SrZn2As2 (P-3m1, trigonal); G₀W₀@r2SCAN (with r2SCAN's spin-orbit coupling added); calculated least direct gap by G0W0 with spin-orbit coupling 1.15 eV; calculated excess of the least direct gap over the band gap by G0W0 with spin-orbit coupling 0.00 eV
LaRhO3 (Pnma, orthorhombic), N-for-O substitution (NO); r2SCAN, against HSE06's band edges; defect's donor level, below the conduction-band bottom 1.35 eV; defect's acceptor level, above the valence-band top 1.56 eV; defect's deepest level, from the nearer band edge 0.79 eV; peak energy of the acceptor's emission 1.20 eV; defect's classical barrier to capture 1.01 eV
KAgMgSnO4 (P21/c, monoclinic), (100) surface plane; r2SCAN; surface energy 0.81 J/m2
Ba3Sr3Mn4Cr2O18 (P321); r2SCAN; mean surface energy of the equilibrium shape 0.77 J/m²; share of the equilibrium shape on its main form of face 64 %; flatness of the equilibrium shape 1; elongation of the equilibrium shape 1.88; sphericity of the equilibrium shape 0.89; formation energy of a 5 nm particle -2.508 eV per atom
CsThAgPo3 (P21/m); r2SCAN+rVV10; formation energy -0.93 eV/atom
CuFeS2 (Pmc21); r2SCAN; bulk modulus 83 GPa; vs measured: CuFeS2 (chalcopyrite, tetragonal, I-42d): bulk modulus 69.9 GPa (powder, high-pressure X-ray diffraction)
Ta14HgTe2Se2 (P-4m2, tetragonal); r2SCAN; volume 22.0 Å³/atom
V2W10N13 (P4/mbm); r2SCAN; volume 11.0 Å³/atom
orthorhombic CaTiO3 (Pnma); r2SCAN, harmonic; highest phonon at Γ without the LO shift by r2SCAN 813 cm⁻¹; lowest phonon among the waves that double the cell (negative if imaginary) by r2SCAN 50 cm⁻¹; top of the phonon spectrum by r2SCAN 813 cm⁻¹
Ga2SbP (Pna21, orthorhombic); r2SCAN+rVV10; volume 23.9 Å³/atom
Mg2Be6Te3Se5 (P1, triclinic); r2SCAN+rVV10; density 4.32 g/cm³; energy above competing phases 84 meV/atom; cohesive energy 3.82 eV/atom
HfCu3 (P63/mmc, hexagonal), (11-20) surface plane; r2SCAN; surface energy 1.85 J/m2
GdMgSn (I4/mmm); r2SCAN; volume 26.1 Å³/atom
Sr2CuTeF3 (P4/nmm), (102) surface; r2SCAN; surface energy 0.47 J/m2
Zn2ScTi2TaO10 (Pbcm, orthorhombic), (010) surface plane; r2SCAN; surface energy 0.91 J/m2
La2Th2UO10 (R-3m, rhombohedral), (0001) surface plane; r2SCAN; surface energy 0.87 J/m2
K2Ba (P63/mmc, hexagonal); r2SCAN+rVV10; formation energy 0.05 eV/atom
Y2SiO4Te (Pbcm); r2SCAN; bulk modulus 120 GPa
η-MgZn2, (11-22) surface plane; r2SCAN; surface energy 1.00 J/m2
Li4CaGd2Al2N6 (C2/m); r2SCAN; formation energy -1.22 eV/atom
YSc3Zr10O26 (P-1, triclinic); r2SCAN+rVV10; net magnetic moment 0.00 μB/atom
CdIn4Sb4S (R3m, rhombohedral); r2SCAN+rVV10; shear modulus 21 GPa; Young's modulus 55 GPa
Sr3LaAlNb4SiO14 (P21, monoclinic); r2SCAN; volume 13.4 Å³/atom
InTh4Te3 (Im-3m), (211) surface; r2SCAN+rVV10; surface energy 1.11 J/m2
Y3Ga5GeO14 (P321), no spin; r2SCAN; volume 12.0 Å³/atom
Ni2SiO4 (Pnma, orthorhombic); r2SCAN+U+rVV10; calculated least direct gap 3.91 eV
Zr4As2O13 (C2, monoclinic), (31-1) surface plane; r2SCAN (remark: may be polar); surface energy 0.92 J/m2
Ga2Ge2O7 (P21/c, monoclinic); derived from a search for surface states (r2SCAN); share of the crystal's semilocal gap that the face keeps 91 %
Na2SrGeSb2(PO4)6 (C2/c, monoclinic); r2SCAN; shear modulus 39 GPa; Young's modulus 96 GPa
ReTeS (F-43m, cubic); HSE06; calculated least direct gap 1.16 eV
Y2S3 (R-3m, rhombohedral); r2SCAN+D4; bulk modulus 31 GPa
Li2Sr2Mg2SiTeSe2 (P-3m1, trigonal); r2SCAN; shear modulus 31 GPa; Young's modulus 75 GPa